Calculated properties

LaGd2Al3Te6 (space group P1) by DFT (PBEsol) -> polycrystalline longitudinal sound velocity 3.950 km/s, isotropic aggregate VS 2.350 km/s, θD from elastic constants 259.5 K
IrPTe (space group P213, cubic) by DFT (PBEsol) -> B0 175 GPa
CmNi2 (space group Fd-3m) by HSE06 hybrid DFT -> net spin moment 0.0 μB per atom
Hg2ZnSeTe2 (space group Imm2, orthorhombic), at a pressure of 1.5 GPa by r2SCAN meta-GGA -> longest Se bond length in the first coordination shell 2.677 Å, relative change in volume ΔV/V0 -2.970 %
titanium dioxide(B) (space group C2/m, monoclinic) by HSE06 hybrid DFT -> calculated bandgap 4.4 eV [measured: band gap 3.0 eV (TiO2 (B), n-type)]
A15 Ta3Au, +0.5% strain applied along the [001] axis by HSE12s (remark: without LO-TO splitting) -> highest optical phonon frequency at Γ 253 1/cm
Ag2ZnSiS2Te2 (space group Fmm2, orthorhombic) by MACE-MPA-0 (machine-learned potential) -> atomic volume 26 A^3/atom
CaPtZnAl2 (space group I4mm, tetragonal) by r2SCAN meta-GGA -> DOS near EF (about ±0.2 eV) 0.459 states/eV per atom, directionally averaged bare plasma frequency 6.019 eV, ħω_p,ab 6.351 eV, Drude plasma energy ħω_p along the c axis 5.292 eV, orientation-averaged ρλ product 10.60 10⁻¹⁶ Ω m², basal-plane resistivity scaling figure of merit (ρ0λ) 9.461 10⁻¹⁶ Ω m²
InGaN2 (space group P-4m2), at 20 GPa by B3PW91 -> calculated smallest valence-to-conduction band gap at the same k-point 2.182 eV [measured: In0.5Ga0.5N (alloy, wurtzite, P63mc): band gap 1.75 eV (film, 295 K, optical absorption)]
In4Al2NSbAs4 (space group Pm) by r2SCAN meta-GGA -> crystallographic density Dx 5.245 g cm⁻³, average distance from each atom to its closest neighbor 2.427 Å, a-axis lattice constant 7.188 Å, lattice parameter b 4.107 Å, length of lattice vector c 10.17 Å, interaxial angle β in the conventional cell 90.10 deg
SnCdZn6Se8 (space group P-42m) by PET-OMat-S (machine-learned potential) (remark: without LO-TO splitting) -> highest optical phonon frequency at Γ 208 1/cm
CaZn2PBr3 (space group Pm) by optPBE-vdW (remark: doubtful: it relaxed to a cell whose proportions differ from the given one's by over 8%) -> me* 0.23 mₑ